Within DFT (LDA), Ba2RhAuN (space group P4/mmm) is found to have a volume of 23.2 Å³ per atom.
The neutral Pt vacancy (V_{Pt}) in PtRhCa6 (space group P-31c, #163) (periodic cell with 32 atoms) was studied in r2SCAN+SOC, where its density of states within about 0.4 eV of the Fermi level equals 0.582 states/eV per atom.
The (100) surface of ZnSrBaP2 (space group Cmc21, #36) (thickness t = 6.4 Å) was studied in DFT-PBEsol, where its theoretical band gap equals 1.08 eV.
The (11-20) surface of Ti2Cr2C3N (space group R-3m) (5.9 Å film) was studied in DFT-HSE06, where its theoretical band gap equals 0.00 eV.
The neutral Co vacancy (V_{Co}) (4-fold site) in Co6MgSbAs3 (space group P-6m2, #187) (periodic cell with 33 atoms) was studied in DFT-HSE06, where its density of states within about 0.4 eV of the Fermi level equals 0.213 states/eV per atom, its spin polarisation near the Fermi level equals 36.66 %, its net spin moment of the cell equals 19.02 μB and its largest spin moment on one atom equals 1.686 μB.
Al2GeS (space group I-42d, #122) was studied in DFT-HSE06, where its theoretical band gap equals 1.79 eV.
Within DFT-PBEsol, Ga2AuRhSr (space group Cmme, #67) is found to have a density of states within about 0.4 eV of the Fermi level of 0.398 states/eV per atom.
Within HSE12s, the (001) surface of L-Mg2NF (thickness t = 10.0 Å) is found to have a share of 589 nm light that the free film absorbs of 0.000 % and a share of 193 nm light that the free film absorbs of 6.990 %.
Within BEEF-vdW, a substitutional Li impurity at the Au site (Li_{Au}) (site 2 of 2) in AgAu6Mg (space group P-6m2, #187) (1 out of 18) (remark: doubtful: it includes the strain energy of another functional's geometry) is found to have a substitution energy of -0.93 eV.
The (100) surface of InPd2Sb (space group P21/c, #14) (thickness t = 7.9 Å) was studied in DFT-PBEsol, where its surface energy equals 1.25 J/m².
Ca2Zn2CuAl (space group Cmcm) was studied in PET-MAD-S 1.6 (machine-learned potential), where its shear modulus (Hill average) equals 36.94 GPa, its Young's modulus (Hill average) equals 90.63 GPa, its highest zone-centre vibration of the computed cell equals 263.2 cm⁻¹, its energy of mixing from Ca2Zn3Al and Ca2Cu3Al in the P63/mmc structure equals -5.108 meV/atom, its Poisson's ratio (Hill average) equals 0.227 and its longitudinal speed of sound in a polycrystal equals 4.910 km/s.
The (10-10) surface of GaPd2La (space group P63/mmc, #194) (thickness t = 11.4 Å) was studied in DFT-r2SCAN, where its work function equals 3.32 eV.
ErCo2Ge2 (space group I4/mmm) was studied in DFT-PBEsol, where its lattice constant a equals 3.885 Å, its lattice constant c equals 10.08 Å, its density equals 9.392 g/cm³, its mean distance to the nearest neighbour equals 2.447 Å and its shortest distance between two atoms equals 2.301 Å. Experimentally, it has a = 3.95, c = 10.01 Å (powder X-ray diffraction).
Within DFT-r2SCAN, Cd3Zn3S2Te2Se2 (space group Pm) is found to have a volume of 26.4 Å³ per atom.
SrBa5SO5 (space group Cm, #8) was studied in DFT-HSE06, where its volume equals 22.5 Å³ per atom.
A substitutional H impurity at the O site (H_{O}) (site 1 of 3) in θ-Al2O3 (4.17% H doping) was studied in DFT-HSE06, where its theoretical widest gap near the Fermi level equals 4.836 eV, its theoretical gap between filled and empty levels equals 1.704 eV, its net spin moment of the cell equals 1 μB and its largest spin moment on one atom equals 0.088 μB. Measurements on undoped Al2O3 (θ, C2/m) find a band gap of 7.4 eV.